Computed values

HfSbSe4 (C2/m), 2D sheet, 1L by r²SCAN+D3(BJ) => theoretical band gap 0.00 eV
ScPd5Te (P4/mmm), neutral Sc monovacancy (VSc), 28-atom simulation cell, with respect to the elemental phases by PBEsol => formation enthalpy 4.36 eV
NaNiSO4F (C2/c) by r²SCANh (remark: not the ground state) => theoretical width of the largest electronic gap close to EF 4.639 eV, theoretical gap between the highest occupied and lowest unoccupied levels 4.639 eV, largest local spin magnetic moment μ_spin 1.767 μB
Co2AgAl (P-6m2), Pb substitutional on Ag (PbAg), 1 of 9 replaced by LDA => DOS within ~0.4 eV of EF 1.218 states/eV per atom, near-EF spin polarization -18.29 %, largest local spin magnetic moment μ_spin 0.371 μB
CaZr2TeO8 (Cmmm) by LDA => theoretical width of the largest electronic gap close to EF 2.072 eV, theoretical gap between the highest occupied and lowest unoccupied levels 2.072 eV
tetragonal PtS, Sn substitutional on Pt (SnPt), 1 of 16 replaced by HSE06 => theoretical width of the largest electronic gap close to EF 0.313 eV, theoretical gap between the highest occupied and lowest unoccupied levels 0.277 eV; vs expt.: undoped PtS (P42/mmc): band gap 1.4 eV (powder, diffuse reflectance)
AgCu2SbTe4 (I-42m) by optB88-vdW => DOS within ~0.4 eV of EF 0.357 states/eV per atom
Fr2RbSb (P63/mmc), (0001) slab, 6.0 Å thick by r²SCAN => E_vac − E_CBM 1.43 eV
Hf3Te2 (I4/mmm), Mn substitutional on Hf (MnHf) (10-fold site), 1 of 15 replaced by rev-vdW-DF2 => DOS within ~0.4 eV of EF 0.591 states/eV per atom, near-EF spin polarization 5.62 %, total spin moment ms of the cell 0.988 μB, largest local spin magnetic moment μ_spin 1.949 μB
CoSe2 (Fd-3m), (001) slab, 7.2 Å thick by v2-sregTM => work function 5.18 eV
Hf3GaC (Cmcm) by HSE06 => DOS within ~0.4 eV of EF 0.399 states/eV per atom
Ti3Zn2N (P4132) by r²SCAN => V/N 13.2 Å3/atom
cubic HfV2O7 (Pa-3), Sc substitutional on Hf (Sc_Hf), 1 of 4 replaced by PBEsol => total spin moment ms of the cell 1 μB, largest local spin magnetic moment μ_spin 0.067 μB
AlInGa6Te6S2 (Cm) by r²SCAN+D3(BJ) => formation energy per atom -0.51 eV/atom
Ru2PtNiAl4 (R-3m), neutral H interstitial (H_i), 32-atom simulation cell, with respect to the elemental phases by PBEsol => formation enthalpy 0.70 eV
G-phase Ti6Co7Al16, neutral Co antisite on the Ti site (CoTi), 29-atom simulation cell, with respect to the elemental phases by PET-OMat-S (machine-learned potential) => formation enthalpy 0.52 eV
Mg14GaSn (Amm2), neutral Mg interstitial, 32-atom cell by HSEsol => DOS within ~0.4 eV of EF 0.340 states/eV per atom
AgCuS (Cmcm), Mg substitutional on Cu (MgCu), 25% Mg substitution by PBEsol (remark: doubtful) => unit cell dimension c 8.274 angstrom
Ir3Ni (Pmmm) by TM => DOS within ~0.2 eV of EF 1.135 states/eV per atom, average band velocity magnitude at EF 3.392 10⁵ m/s
PbSnPo2 (R-3m) by optB86b-vdW (remark: doubtful: it includes the strain energy of another functional's geometry) => formation energy per atom -0.22 eV/atom
TiAg, (101) film, about 14 Å thick, with Cu for the outermost Ag by HSE06 => theoretical band gap 0.00 eV
HgZn4SeTe4 (R3m), (11-20) slab, 6.4 Å thick by WC (remark: doubtful: it includes the strain energy of another functional's geometry) => surface formation energy 0.32 J/m^2
SrMg5P4 (P-3m1) by MACE-MPA-0 (machine-learned potential) => formation energy per atom -0.79 eV/atom
InAlS2 (C2) by optB88-vdW => hole effective mass (harmonic mean over directions) 1.103 m_0